Computed values

| crystal | symmetry | case | functional | remark | calculated band gap [eV] | experiment |
|---|---|---|---|---|---|---|
| Ca₃IrAl₃Si₂ | No. 189 | - | WC | - | 0.00 | - |
| W₃Te₅S | No. 8 | - | rev-vdW-DF2 | - | 0.83 | - |
| SnHgS₂ | No. 160 | - | r²SCAN | - | 0.78 | - |
| InGa2N2As | Imm2 | - | HSE06 | - | 0.00 | - |
| Sn₄Si₃GeSe₁₂ | No. 1 | - | HSE06 | - | 1.77 | - |
| Fr₃HCl₂ | No. 164 | - | HSE06 | - | 3.59 | - |
| Ta4P4Te3Se | C2 | - | GGA-PBEsol | doubtful: it relaxed to a cell whose proportions differ from the given one's by over 8% | 0.00 | - |
| Ba₂SrLa₃N₃O₃ | No. 8 | - | HSE06 | - | 2.23 | - |
| Mo₄S₃Se₃Te₂ | No. 156 | - | HSE06 | - | 0.00 | - |
| W₂Pt₃ | No. 139 | at the lattice parameters of Cr₂Pt₃ | r²SCAN | doubtful: it relaxed to a cell whose proportions differ from the given one's by over 8% | 0.00 | - |
| Ni3In2Au | P6/mmm | - | GGA-PBEsol | - | 0.00 | - |
| La₆IrO₁₂ | No. 148 | - | HSE06 | - | 2.28 | - |
| Ga₂AlP₂As | No. 44 | +3% equibiaxial strain in (010), other strain components zero | HSE12 | - | 2.33 | - |
| V₄N₂AsSb | No. 187 | - | PBEsol+DMFT | - | 0.00 | - |
| TiMo₅Sb₂ | No. 115 | - | HSEsol | - | 0.00 | - |
| MgH₂ (magnesium hydride) | No. 62 | - | GGA-PBEsol | - | 1.71 | - |
| Ge₃S₅Se | No. 8 | - | rVV10 | doubtful: the gap is so narrow that the bands may be crossed or inverted | 0.09 | - |
| BSe (boron monoselenide) | No. 166 | ε_biax = -0.8% in the (0001) plane | rev-vdW-DF2 | doubtful: the cell may not be fully relaxed | 1.83 | - |
| BeCdSeTe | No. 24 | - | GGA-PBEsol | - | 1.34 | - |
| Hf₃Rh₆ZnGa₂ | No. 71 | - | HSE12 | - | 0.00 | - |
| HgGa₂Se₂ | No. 166 | - | PBEsol0 | - | 2.58 | - |
| SbNO | No. 24 | - | GGA-PBEsol | - | 1.00 | - |
| RbH (rubidium hydride) | No. 160 | - | WC | - | 2.87 | RbH (Fm-3m): band gap = 4.91 eV (powder, optical transmission) |
| wurtzite aluminum nitride | - | shear strain of +3% between the [11̄00] and [112̄0] directions | r²SCAN | - | 4.93 | unstrained AlN (hexagonal, P63mc): band gap = 6.28 eV (0 K) |